Crystal	Space group	Case	Theory	Result	expt.
CsRbAuCl	F-43m	-	PBEsol	theoretical E_gap 3.2 eV	-
CSi	Imm2	-	vdW-DF2	atomic volume 12 A^3/atom	CSi (R3m): volume 10.36 Å³/atom (diffraction)
Ba₂NbO₆Ta	Fm3̄m	-	HSE06	theoretical E_gap 0.0 eV	-
ordered Ta₀.₇₅Nb₀.₂₅Te₂	R3̄m	-	r2SCAN+D3(BJ)	mass per unit volume 8.374 g/cm³; avg. NN distance r_NN 2.789 Å; a 7.354 Å; lattice parameter c 21.04 Å; ⟨d⟩ from the Te site to its 3 NNs 2.790 Å	-
K4InI3Br2	C2/m	+2% uniaxial strain along [010]	PBEsol	strain energy per atom 1.507 meV per atom; σ (uniaxial, tension positive) 0.585 GPa	-
NiPTa	P6̄m2	-	PBEsol	ρλ along the c-axis 55.51 10⁻¹⁶ Ω m²; Poisson's ratio ν_H in the Hill approximation 0.293; longitudinal sound speed in the polycrystalline material 5.918 km s⁻¹; transverse acoustic velocity v_T in polycrystalline form 3.203 km s⁻¹; Debye temperature from elastic constants 452.0 K	-
Cd₃S₃Se₂Zn₂	R3m	-	r2SCAN	mass per unit volume 4.943 g/cm³; avg. NN distance r_NN 2.475 Å; a 4.067 Å; lattice parameter c 50.82 Å; ⟨d⟩ from the Zn site to its 4 NNs 2.426 Å	-
O₄SnZr	I4̄m2	+1.6% biaxial strain parallel to (001)	r2SCAN	theoretical minimum direct band gap 4.081 eV	-